{"compound": "CaNiN (calcium nickel nitride)", "space_group": "P42/mmc", "system": "double counting: fixed, bands: pbesol, kelvin: 600", "method": "PBEsol+DMFT at 600 K with no U on the anions and a fixed double counting, paramagnetic", "DMFT gap in the paramagnetic phase [eV]": 0.0, "DMFT mass enhancement": 1.37, "DMFT electronic specific heat coefficient per formula unit [mJ/(mol K²)]": 4.3, "largest long-time local moment (z component, paramagnetic DMFT) [Bohr magnetons]": 0.14, "largest equal-time local moment along one axis in DMFT [Bohr magnetons]": 1.05}
{"compound": "AlScSiO5", "space_group": "C2/c", "method": "the learned potential PET-MAD, at its own relaxed structure and not DFT's", "MLIP-relaxed volume [Å3/atom]": 10.97, "ML-potential energy of formation for structures optimised with the same potential [eV per atom]": -3.360, "formation energy with respect to competing phases, with relaxations and energies from the same ML interatomic potential [meV atom⁻¹]": 45}
{"compound": "Zr3TaTc4C4", "space_group": "Pma2", "system": "(100) surface", "method": "DFT-r2SCAN", "γ_surf [J m⁻²]": 1.86}
{"compound": "GaCsTe2", "space_group": "I-42d", "method": "DFT-HSE06", "ΔH_f [eV per atom]": -0.81}
{"compound": "NiSr3O5", "space_group": "C2/m", "method": "r2SCAN+U", "ΔH_f [eV per atom]": -2.16}
{"compound": "Sc2O3 (scandium oxide)", "space_group": "R-3c", "system": "spin-restricted", "measured": "Sc2O3 (Ia-3): density 3.86 g/cm³ (calculated theoretical (pore-free) density), cohesive energy 7.03 eV per atom (with the zero-point motion left in, extrapolated to 0 K, from enthalpies of formation and atomisation)", "method": "DFT-r2SCAN", "ρ [g/cm^3]": 3.92, "cohesive energy [eV per atom]": 7.14}
{"compound": "ZrO2", "space_group": "P4/n", "measured": "ZrO2 (monoclinic, P21/c): smallest direct gap 5.3 eV (electron energy loss spectroscopy)", "method": "DFT-HSE06", "computed direct gap E_g^dir [eV]": 5.22}
{"compound": "Sc16ZnGa7Al8", "space_group": "Fm-3m", "method": "DFT-r2SCAN", "modulus of rigidity (G) [GPa]": 39, "tensile modulus [GPa]": 101}
{"compound": "WV8Ge", "space_group": "R-3m", "method": "DFT-r2SCAN", "mean atomic volume [Å3/atom]": 13.7}
{"compound": "Co2B2O3Se3", "space_group": "P1", "method": "r2SCAN+rVV10", "net spin moment [Bohr magnetons per atom]": 0.02}
{"compound": "inverse spinel nickel manganite(110)", "space_group": "P4122", "method": "r2SCAN+U", "valence band maximum below the vacuum level [eV]": 5.00}
{"compound": "ZrMg2O4", "space_group": "R-3m", "method": "DFT-r2SCAN", "ΔH_f [eV per atom]": -3.16}
{"compound": "Mg3O2Se", "space_group": "Cmcm", "method": "r2SCAN+rVV10", "mean atomic volume [Å3/atom]": 13.9}
{"compound": "Al3ScO6", "space_group": "P21/c", "method": "DFT-r2SCAN", "ρ [g/cm^3]": 3.59, "energy relative to competing phases [meV atom⁻¹]": 58, "cohesive energy [eV per atom]": 6.57}
{"compound": "Sr6LiCs3Si16(001)", "space_group": "I-42d", "method": "DFT-r2SCAN", "remark": "may be polar", "γ_surf [J m⁻²]": 0.41}
{"compound": "LaYFe2Rh2GeSi3", "space_group": "P4mm", "method": "DFT-PBEsol", "ΔH_f [eV per atom]": -0.88}
{"compound": "MnO2 (manganese dioxide)", "space_group": "Pbcn", "system": "(100) slab", "method": "r2SCAN+U", "γ_surf [J m⁻²]": 1.46}
{"compound": "MnV2N3", "space_group": "Amm2", "method": "DFT-PBEsol", "modulus of rigidity (G) [GPa]": 137, "tensile modulus [GPa]": 355}
{"compound": "Ti2CdSe4", "space_group": "C2/m", "method": "DFT-r2SCAN", "ΔH_f [eV per atom]": -1.11}
{"compound": "Fe (iron)", "space_group": "Im-3m", "system": "spin-restricted", "method": "DFT-r2SCAN", "ΔH_f [eV per atom]": 1.06}
{"compound": "BiSr3O5", "space_group": "P1", "method": "PET-MAD, harmonic, on a structure that the potential relaxed and DFT didn't", "MLIP-predicted lowest ω_opt(Γ) (< 0 if imaginary) [1/cm]": 49, "highest Γ-point phonon frequency without LO-TO splitting (machine-learning potential) [1/cm]": 645, "lowest vibrational wavenumber among modes that double the unit cell (machine-learned force field, negative when imaginary) [1/cm]": 33, "wavenumber of the largest imaginary mode from a machine-learned force field (written as negative, 0 if absent) [1/cm]": 0, "phonon ω_max (MLIP) [1/cm]": 652, "average vibrational frequency calculated with a machine-learned force field [1/cm]": 255}
{"compound": "BiCrVTi5", "space_group": "P4/mmm", "method": "DFT-r2SCAN", "max. atomic moment [Bohr magnetons]": 3.62, "saturation magnetic polarisation J_s [T]": 0.16, "abs(P(E_F)) [%]": 19, "lowest energy among non-FM spin configurations, referenced to FM [meV per magnetic atom]": 18}
{"compound": "MoSn3O6", "space_group": "Pc", "method": "r2SCAN+rVV10", "computed band gap E_g [eV]": 0.00}
{"compound": "Be4Mo2CN4", "space_group": "R3m", "method": "DFT-r2SCAN", "ΔH_f [eV per atom]": -0.81}